Computed values

At the r2SCAN level, SrSn2Se4 [No. 40] shows an enthalpy of formation of -0.97 eV per atom.
At the PBEsol level, LiIrZnAl [No. 216] shows a magnetic moment per atom of 0.00 μB per atom.
At the r²SCAN+rVV10 level, CsRbSn2Br6 [Amm2] shows an enthalpy of formation of -1.32 eV per atom.
At the r²SCAN's bands with HSE06's correction to the gap (with spin-orbit coupling) level, LiHoS2 [No. 166] (temperature: 300, carriers: holes, doping: 19) (remark: 4f levels left out) shows a bandgap calculated with spin–orbit coupling (SOC) of 2.71 eV.
Experimentally, Li4WO5 (P-1) has an optical gap of 4.12 eV (powder, absorption onset in UV-Vis diffuse reflectance) and a band gap of 4.12 eV (powder, UV-Vis diffuse reflectance). According to HSE06, Li4WO5 [No. 2] has a computed direct gap E_g^dir of 5.19 eV, a bandgap calculated with spin–orbit coupling (SOC) of 5.12 eV, a ρ_calc of 5.46 g/cc and a formation energy with respect to competing phases of -29 meV per atom.
According to HSE06, CuMg4AsS3 [No. 156] has an enthalpy of formation of -1.18 eV per atom.
According to r2SCAN, Pb3TeO4I2 [Amm2] has a magnetic moment per atom of 0.00 μB per atom.
According to r2SCAN, Th3BeSi3H2 [No. 189] has an enthalpy of formation of -0.54 eV per atom.
At the phonons alone in r²SCAN, at 300 K level, LiPdZnIn [F-43m] shows an electron mean free path λ at 300 K (r2SCAN) of 13.2 nm.
At the r2SCAN level, Rb2ZnSiTe4 [C2] shows a magnetic moment per atom of 0.00 μB per atom.
At the r2SCAN level, NaOCN [P63mc] shows an enthalpy of formation of -1.04 eV per atom.
According to HSE06, ordered Ga0.5Al0.5Cl2 [No. 121] has a computed direct gap E_g^dir of 5.07 eV.
According to phonons at Γ and the response to a field (r²SCAN), ZnBe4S5 [No. 8] (temperature: 300, bands: hse06, carriers: holes, doping: 19) has a DC dielectric constant specified in the AMSET settings of 7.5 and an effective polar optical phonon energy of 62 meV.
At the HSE06+D3 level, Zn3Se2Br2 [No. 26] shows a magnetic moment per atom of 0.00 μB per atom.
According to r²SCAN+rVV10, Fr2NaAlI6 [No. 225] has a magnetic moment per atom of 0.00 μB per atom.
At the r2SCAN level, CsCu3TiSe4 [No. 11] shows an enthalpy of formation of -0.88 eV per atom.
At the HSE06 level, scandium pyrogermanate [No. 92] shows a computed band gap E_g of 5.93 eV.
At the r2SCAN level, BaNdO(BO3) [No. 187] shows a max. k_t² of 9.5 %, a maximum longitudinal piezoelectric coefficient d_33 of 29.2 pC/N, a maximum longitudinal piezoelectric constant e_33 of 2.31 C/m², a highest e31,f of a substrate-clamped film of 3.47 C/m², a piezoelectric voltage coefficient g_33 along the direction of its maximum of 64.8 mV m/N and a max. harvester FoM e31,f²/ε of 34.5 GPa.
At the r2SCAN level, Ni2Cu2Al [No. 139] shows a computed band gap E_g of 0.00 eV.
At the optB86b-vdW level, Li4Bi2Te [No. 69] shows a mean atomic volume of 25.2 Å³ per atom.
At the r2SCAN level, La7Pt3 [No. 186] shows a magnetic moment per atom of 0.00 μB per atom.
In experiments on Cu2MnSn (Fm-3m), the volume is 14.72 Å³/atom (diffraction). At the r2SCAN level, Cu2MnSn [Fm-3m] shows a mean atomic volume of 14.9 Å³ per atom.
At the r2SCAN level, Zn4PTe2I [No. 82] shows a ρ_calc of 5.18 g/cc, a formation energy with respect to competing phases of 14 meV per atom and a cohesion energy of 2.38 eV per atom.
At the r²SCAN+rVV10 level, KBaSb2O6 [No. 225] shows an enthalpy of formation of -2.05 eV per atom.